Calculated properties

According to DFT-r2SCAN, Te<sub>4</sub>Ti<sub>3</sub> [C2/m] has an atomic volume of 25.5 Å³ per atom. At the DFT-PBEsol level, the (112) surface of Rh2As [Pnma] shows a work function φ of 4.82 eV. According to the study of a defect (r2SCAN, along one configuration coordinate), an As dopant on a Si site in ordered Mg<sub>0.5</sub>Cd<sub>0.5</sub>SiP<sub>2</sub> [I-4] has a full width at half maximum of the defect emission at 300 K of 0.27 eV and a Huang–Rhys parameter S of the defect center of 5.8. According to DFT-r2SCAN, K<sub>2</sub>MoO<sub>4</sub> [C2/m] has a D<sub>calc</sub> of 3.12 g/cm³, a ΔE vs. competing phases of -135 meV per atom and an E<sub>coh</sub> of 4.95 eV/atom. When K2MoO4 (C2/m) is measured, the density is 3.105 g/cm³ (monoclinic, X-ray powder diffraction). According to DFT-r2SCAN, CIr<sub>12</sub>O<sub>12</sub>Y<sub>36</sub> [Pmm2] (no spin) has an atomic volume of 20.1 Å³ per atom. According to r2SCANh, Ba<sub>2</sub>InSbTe<sub>5</sub> [Pnma] has a calculated band-gap energy of 1.37 eV. According to r2SCAN+rVV10, the (11-2) surface of Hg2InBi5 [Cm] has a γ<sub>surf</sub> of 0.41 J/m^2. At the DFT-r2SCAN level, the (131) La<sub>6</sub>P<sub>5</sub> surface [C2/m] shows a r2SCAN molecular adsorption energy of NH<sub>3</sub> of -0.77 eV. According to an estimate of Ce³⁺'s light (r2SCAN+U ΔSCF and a learned potential's force constants, scaled to measurement), GdHgRbS<sub>3</sub> [Cmcm] has an estimated Ce³⁺ 5d→4f emission energy of 2.63 eV. According to DFT-PBEsol, chalcopyrite As<sub>2</sub>CdSi has an enthalpy of formation of -0.10 eV/atom. Measurements on As2CdSi (I-42d) find a formation enthalpy of -74.5 kJ/mol. At the the study of a defect (r2SCAN, against HSE06's band edges, with one trapped carrier's self-interaction removed) level, a Na dopant on a Cd site in ordered Cd<sub>0.5</sub>Zn<sub>0.5</sub>SiP<sub>2</sub> [I-4] shows a mid-gap defect formation energy in the most favourable chemical-potential limit of 1.16 eV and a defect formation energy E<sub>f</sub> (most stable site, E<sub>F</sub> at mid-gap, growth conditions favoring the defect) of 1.16 eV. According to HSEsol, Mg8Cd23SiSe32 [P-42m] has a calculated band-gap energy of 0.79 eV. According to r2SCAN+rVV10, Ag<sub>2</sub>BiCsS<sub>3</sub> [P2<sub>1</sub>/c] has an atomic volume of 26.2 Å³ per atom. Experiment gives Ag2BiCsS3 (P21/c) a volume of 26.34 Å³/atom (diffraction). At the HSE06+D3 level, CI<sub>2</sub>Y<sub>2</sub> [R-3m] shows a calculated band-gap energy of 1.04 eV. At the DFT-HSE06 level, Hg<sub>7</sub>RuTe<sub>16</sub>Tl<sub>16</sub> [P1] shows a calculated band-gap energy of 0.61 eV. At the DFT-r2SCAN level, Ba<sub>2</sub>CaCu<sub>2</sub>HgO<sub>6</sub> (Hg1212) shows a shear modulus of 34 GPa and a Young modulus of 90 GPa. At the r2SCAN+rVV10 level, La2Cu2In [P4/mbm] shows a bulk modulus B<sub>0</sub> of 64 GPa. According to DFT-r2SCAN, CoGeSc [Pnma] has a maximum local magnetic moment of 0.98 Bohr magnetons, a spontaneous magnetization of 0.00 T, a modulus of the electron spin polarization P(E<sub>F</sub>) of 0.00 % and an E(lowest non-FM order) − E(FM) of -38 meV per magnetic atom. According to r2SCAN+rVV10, the (001) Cd<sub>2</sub>HgSeTe<sub>2</sub> surface [I-4m2] (remark: may be polar) has a γ<sub>surf</sub> of 1.12 J/m^2. According to DFT-r2SCAN, Cu<sub>31</sub>P [Pm-3m] (no spin) has an atomic volume of 11.5 Å³ per atom. According to DFT-r2SCAN, HfTi4N6 [Cmcm] has a shear modulus of 169 GPa and a Young modulus of 418 GPa. According to DFT-HSE06, Ba8Sr7Bi8CdIn8O48 [P1] has a D<sub>calc</sub> of 7.42 g/cm³ and a ΔE vs. competing phases of 18 meV per atom. According to DFT-r2SCAN, the (100) PZr surface [Fm-3m] has a γ<sub>surf</sub> of 0.79 J/m^2. At the the study of adsorption in HSE06 (starting from r2SCAN's structures) level, the (10-11) alpha-Zr surface shows an E<sub>ads</sub> of CO (HSE06) of -4.085 eV. According to r2SCAN+rVV10, the (100) Mn<sub>2</sub>O<sub>5</sub>Y surface [Pbam] has an ionization potential (IP) of 5.14 eV. According to DFT-r2SCAN, S in an interstitial position in La<sub>4</sub>Ni<sub>3</sub>Rh [Pmm2] has a binding energy E<sub>b</sub> of one inserted S atom of 2.68 eV, a relaxation volume of one S interstitial of 32.0 Å^3 and a Δμ<sub>tot</sub> of the cell upon incorporation of a single S atom of 0.00 Bohr magnetons. According to DFT-r2SCAN, AgMg<sub>2</sub>Sc [F-43m] has an atomic volume of 20.1 Å³ per atom. At the DFT-r2SCAN level, Ba<sub>2</sub>BiIrO<sub>6</sub> [R-3] (remark: the magnetic order is undecided) shows a net magnetization of 0.20 μ_B/atom. At the the study of a defect (r2SCAN, against HSE06's band edges) level, a Zn dopant on a Ga site in ordered Ga<sub>0.75</sub>Al<sub>0.25</sub>P [P-43m] shows a dopant defect formation energy with E<sub>F</sub> at the centre of the gap of -0.04 eV. At the DFT-r2SCAN level, the (11-20) ordered W<sub>0.125</sub>Mo<sub>0.875</sub> surface [R-3m] shows a γ<sub>surf</sub> of 3.08 J/m^2. According to DFT-r2SCAN, the (310) surface of CaPt4Ga2 [P42/mnm] has a work function φ of 4.30 eV. According to the study of adsorption in BEEF-vdW (on RPBE's structures), the (011) surface of Zr6C2O [Pnnm] has a BEEF-vdW ensemble uncertainty in the H adsorption energy of 0.13 eV.